First-principles data

Compound, Symmetry, System, Method, Remark, V/N [Å³ per atom], experiment
Li16Nb2N8O, R-3, -, DFT (PBEsol), -, 9.7, -
tetragonal CsBrF, I4/mmm, +0.75% biaxial strain in the (001) plane, DFT (PBE), -, 30.8, -
SnGe3O8, C2, -, DFT (PBEsol), -, 15.2, -
rhombohedral ScBiO3, R32, -, SevenNet-l3i5 (machine-learned potential), -, 14.3, ScBiO3 (C2): volume = 13.73 Å³/atom (diffraction)
trigonal calcium magnesium nitride, P-3m1, -, SevenNet-l3i5+D3(BJ) (machine-learned potential), -, 12.9, -
MnVAs2Br2, Pm, at 1 GPa, DFT (PBEsol), -, 19.7, -
rhombohedral GaAlAsSb, R3m, -, MACE-MPA-0 (machine-learned potential), -, 26.4, -
trigonal Ga2AlP3, P3m1, +2% uniaxial strain along [0001], PET-OMAD-S (machine-learned potential), -, 20.5, -
orthorhombic Sr3Ni2O5, Immm, +1.2% biaxial strain in the (100) plane, DFT (PBE), -, 14.2, -
gallium antimonide, -, -, r2SCAN meta-GGA, -, 28.9, -
Mo2STe3, Imm2, -, optB88-vdW, -, 25.5, -
rhombohedral CaSc2ZrO6, R32, -, DFT (PBE), -, 12.6, -
monoclinic NbMo5N6, C2/m, -, PET-OMat-S (machine-learned potential), -, 10.2, -
orthorhombic MgZn2Te3, Imm2, +1% biaxial strain in the (001) plane, DFT (PBEsol), -, 29.9, -
ZrTi2TaSi8, Pmm2, -, DFT-LDA, -, 14.4, -
monoclinic Pb2STe, Pm, -, PET-OMAD-S (machine-learned potential), -, 31.0, -
SnCSi2O8, C2, -0.75% biaxial strain in the (001) plane, MACE-MPA-0 (machine-learned potential), -, 12.5, -
orthorhombic TiSi3O8, Cmmm, -, DFT (PBEsol), -, 8.6, -
hexagonal TaCuS2, P6_3mc, -1.5% biaxial strain in the (0001) plane, PET-OMAD-S (machine-learned potential), -, 15.5, -
monoclinic Ti2W2Cu, Cm, -1% uniaxial strain along [010], EAM (force field), doubtful: it relaxed to a cell whose proportions differ from the given one's by over 8%, 15.9, -
HgTe, F-43m, -, r2SCAN meta-GGA, -, 35.6, volume = 33.50 Å³/atom (diffraction)
orthorhombic CaCuOTe, Pmmm, -, PBE+U, -, 23.0, -
hexagonal TaSSe, P6_3mc, -, optB88-vdW, -, 21.3, -
HfGeSi2O8, Pmmm, -, DFT (PBEsol), -, 9.6, -
trigonal Mo4S5SeTe2, P3m1, -3% biaxial strain in the (0001) plane, rev-vdW-DF2, -, 18.9, -
tetragonal PdCoSi4, P4/mmm, -, DFT (PBE), -, 14.4, -
trigonal Al2PAs, P3m1, +1% biaxial strain in the (0001) plane, CHGNet 0.3.0 (machine-learned potential), -, 22.2, -
cubic MgAg2Cd, Fm-3m, -, r2SCAN meta-GGA, -, 18.3, volume = 18.29 Å³/atom (diffraction)
monoclinic InGaAsP, Cm, -1% biaxial strain in the (010) plane, PET-OMat-S (machine-learned potential), -, 24.8, -
tetragonal ScCu2, I4/mmm, -, DFT (PBEsol), -, 14.6, -
orthorhombic Pd5Al3, Pbam, -1.5% biaxial strain in the (010) plane, MEAM (force field), -, 13.3, -
rhombohedral LiBiCl6, R-3, +2% uniaxial strain along [0001], DFT (PBE), -, 27.1, -